## RuPdZn2 (Pmm2)
PET-MAD-S 1.6 (machine-learned potential) results
lowest Γ-point phonon frequency excluding acoustic modes (imaginary reported as negative): 72.05 1/cm

## LiAg3 (P63/mmc)
DFT (PBE) results
V/N: 17.2 Å³ per atom

## orthorhombic-I HfO2, +1.6% biaxial strain in the (001) plane, other dimensions held
HSE06@PBE results
computed band-gap energy: 5.84 eV
measured: unstrained HfO2 (phase not stated): band gap 5.9 eV

## Zr2CAl MAX phase
DFT (PBEsol) results
DOS near EF (about ±0.2 eV): 0.330 states/eV per atom
Hill shear modulus: 96.92 GPa
modulus of elasticity (Hill average): 233.6 GPa
elastic stiffness constant C11: 274.7 GPa
elastic stiffness constant C12: 67.32 GPa
elastic stiffness constant C13: 67.70 GPa

## HfTi3Ge4Si4 (C2)
DFT (PBE) results
computed band-gap energy: 0.00 eV

## Fe2CoNi2 (R-3m), -1.5% biaxial strain in the (0001) plane
DFT (PBEsol) results
lattice strain perpendicular to the (0001) planes: 0.738 %

## NiMn (R-3m)
DFT (PBE) results
remark: doubtful
formation enthalpy: 0.11 eV per atom

## Mo
DFT (PBEsol) results
V/N: 15.3 Å³ per atom
measured: volume 15.57 Å³/atom (diffraction)

## Mg2Zn3O5 (Imm2), +2.4% biaxial strain in the (010) plane
DFT (PBEsol) results
computed Eg (direct): 1.331 eV
measured: Zn0.6Mg0.4O (alloy, wurtzite, P63mc): optical gap 4.35 eV (film, 298 K, direct-gap plot, excitonic edge, barrier layer, optical transmittance)

## B2 CsCl, +0.5% biaxial strain in the (001) plane
DFT (PBE) results
remark: without LO-TO splitting
highest phonon wavenumber at q = 0 (without LO–TO splitting): 73 1/cm
measured: CsCl (Pm-3m): highest zone-centre phonon 101 cm⁻¹ (film, far-infrared transmission)

## SbB3N4 (P-6m2)
PET-OMat-S (machine-learned potential) results
remark: doubtful: it includes the strain energy of another functional's geometry
formation enthalpy: 1.09 eV per atom

## Sn3GeSi2N8 (Pm), +1.5% uniaxial strain along [010], other dimensions held
HSE06@PBE results
computed Eg (direct): 2.256 eV

## In3N2As (Imm2)
DFT (PBEsol) results
formation enthalpy: 0.03 eV per atom

## CdZn3S2Se2 (P3m1), -2.4% biaxial strain in the (0001) plane
GLLB-SC results
electron band mass: 0.14 mₑ

## In7N2P3As2 (Cm)
DFT-LDA results
formation enthalpy: -0.11 eV per atom

## TiNb3Ru8Al4 (R-3m)
DFT (PBEsol) results
V/N: 14.2 Å³ per atom

## Pb2ZrTiO6 (Pmm2), started as Pmm2
DFT (PBE) results
lowest Γ-point phonon frequency excluding acoustic modes (imaginary reported as negative): 45.22 1/cm
average electronic part of the relative permittivity: 6.145
n_avg (long-wavelength limit, mean over directions): 2.479
measured: PbZr0.5Ti0.5O3 (alloy, P4mm): refractive index 2.54 (film, ellipsometry at 633 nm); PbZr0.5Ti0.5O3 (perovskite, P4mm): electronic permittivity 5.64 (film, spectroscopic ellipsometry)

## Sb4SeTe5 (P1), +1% biaxial strain in the (010) plane
HSE06 hybrid DFT results
computed Eg (direct): 0.405 eV

## NaAg3Cl4 (P-43m)
DFT (PBE) results
static relative permittivity: 6.2

## Zn2SSe (P3m1), at 2 GPa
DFT-LDA results
computed Eg (direct): 1.736 eV

## Sr2HfMnO6 (I4/m)
AM05 results
magnetic moment: 0.30 μB per atom

## wurtzite SiGe
PET-MAD-S 1.6 (machine-learned potential) results
Hill shear modulus: 49.00 GPa
modulus of elasticity (Hill average): 122.1 GPa
energy relative to the P3m1 phase: 11.87 meV atom⁻¹

## NbWS4, 2D sheet, +4% biaxial strain in its plane
DFT-LDA results
workfunction: 6.18 eV

## Zn5Ge3O8 (Cm), on the lattice of Sn5Ge3O8
r2SCAN meta-GGA results
DOS near EF (about ±0.4 eV): 0.147 states/eV per atom